DFT results

crystal & symmetry & case & method & remark & result & expt. \\
\hline
Cd$_3$ZnS$_4$ & Pm, monoclinic & neutral vacancy on the Cd sublattice (site 6 of 6), 32-atom cell & PBEsol & - & calculated largest energy gap near the Fermi level 1.244 eV; calculated ε(lowest unoccupied) − ε(highest occupied) 0.000 eV & - \\
ScPb$_2$ & P2$_1$/m, monoclinic & - & PBEsol & - & Debye temperature from elastic constants 189.6 K & - \\
silver thioaluminate(100) slab & Pna2$_1$, orthorhombic & 9.9 Å film & r2SCAN & - & ionization potential (IP) 6.21 eV & - \\
Cd$_7$ZnS$_7$Te & R3m, rhombohedral & neutral vacancy on the Cd sublattice (site 6 of 7), 48-atom cell, from the pure elements & r2SCAN+SOC & doubtful: it includes the strain energy of another functional's geometry & formation energy E$_f$ 4.05 eV & - \\
AuAg5 & P-62m & (10-10) surface, 12.9 Å film & GAM & - & E$_{vac}$ − E$_F$ 4.01 eV & - \\
Ba2Ir3O9 & I23 & Sb substituting for Ir, 1 in 6 & r2SCAN & - & mean density of states in a window of roughly ±0.4 eV centred on E$_F$ 0.448 states/eV per atom & - \\
PtAu$_3$(11-20) slab & P-6m2, hexagonal & 5.6 Å film & LDA & doubtful: it includes the strain energy of another functional's geometry & surface energy per unit area 1.92 J/m^2 & - \\
Ni$_3$AgSn$_3$ & Cm, monoclinic & - & PBEsol & - & mean atomic volume 16.8 Å^3/atom & - \\
Ca$_3$Ag$_2$Zn$_2$P$_4$ & P-3m1, trigonal & Na atom occupying a Ca lattice site (next to 3 Ag, 6 P and 3 Zn), 1 in 9 & PBEsol & - & mean density of states in a window of roughly ±0.4 eV centred on E$_F$ 0.082 states/eV per atom & - \\
TiCoAl$_5$ & P4/mmm, tetragonal & neutral Co on the Al site (11-fold site), 28-atom cell, from the pure elements & r2SCAN & - & formation energy E$_f$ 0.84 eV & - \\
Bi$_2$Ge$_3$O$_9$ & P6$_3$/m, hexagonal & - & DD-r2SCANH & - & calculated largest energy gap near the Fermi level 5.747 eV; calculated ε(lowest unoccupied) − ε(highest occupied) 5.747 eV & - \\
Y3Pd2Ga3Ge & P-62m & - & PBEsol & - & lowest q = 0 optical phonon frequency ν$_{opt}$ (minus sign if imaginary) 88.82 cm⁻¹ & - \\
La$_2$Pt$_2$SbP & P3m1, trigonal & - & r2SCAN & - & mean atomic volume 23.5 Å^3/atom & - \\
Ga$_8$TeSe$_4$S$_3$ & P3m1, trigonal & Cd atom occupying a Ga lattice site (site 1 of 8), 1 in 24 & r2SCAN+rVV10 & - & substitutional energy 0.77 eV & - \\
GdPd$_2$SiGe & Cmcm, orthorhombic & - & HISS & - & mean atomic volume 17.7 Å^3/atom & - \\
chalcopyrite CuBS$_2$ & - & Ni atom occupying a B lattice site, 1 in 10 & DD-RSH-CAM & doubtful: the moment doesn't fit the electron count, so bands are partly filled on this k-mesh & calculated largest energy gap near the Fermi level 2.307 eV; calculated ε(lowest unoccupied) − ε(highest occupied) 0.000 eV; total magnetization of the cell 2.75 μB; largest atomic spin magnetic moment 1.754 μB & CuBS2 (I-42d): optical gap 3.61 eV (at an unstated temperature, by diffuse reflectance, on a powder) \\
BaMgGe(110) slab & P2$_1$3, cubic & 5.1 Å film & HSE12s & - & ionization potential (IP) 2.52 eV & - \\
GaBAsSb & Pmm2, orthorhombic & neutral vacancy on the As sublattice, 32-atom cell & GAM & doubtful: a label or description may not fit the structure that was computed & mean density of states in a window of roughly ±0.4 eV centred on E$_F$ 0.128 states/eV per atom & - \\
Sr$_2$BiF$_2$(101) slab & I4/mmm, tetragonal & 7.8 Å film & PBEsol & - & mean density of states in a window of roughly ±0.2 eV centred on E$_F$ 0.267 states/eV per atom & - \\
RbAuZnS2 & Cmme & neutral Rb vacancy, 30-atom cell, from the pure elements & PBEsol & - & formation energy E$_f$ 2.72 eV & - \\
NaRhSe$_2$(11-20) slab & R-3m, rhombohedral & 7.6 Å film & PBEsol & doubtful: the gap is so narrow that the bands may be crossed or inverted & calculated E$_{gap}$ 0.09 eV & - \\
PbSbO$_2$I & P2$_1$/m, monoclinic & - & r2SCAN & - & Debye temperature from elastic constants 156.1 K & - \\
Y$_2$NO & R-3m, rhombohedral & - & SevenNet-0 (machine-learned potential) & - & lowest q = 0 optical phonon frequency ν$_{opt}$ (minus sign if imaginary) 131.8 cm⁻¹ & - \\
InGa3Al2Sb6 & P2 & B substituting for Ga (6-fold site), 1 in 12 & PET-MAD-S 1.6 (machine-learned potential) & - & substitutional energy 1.93 eV & - \\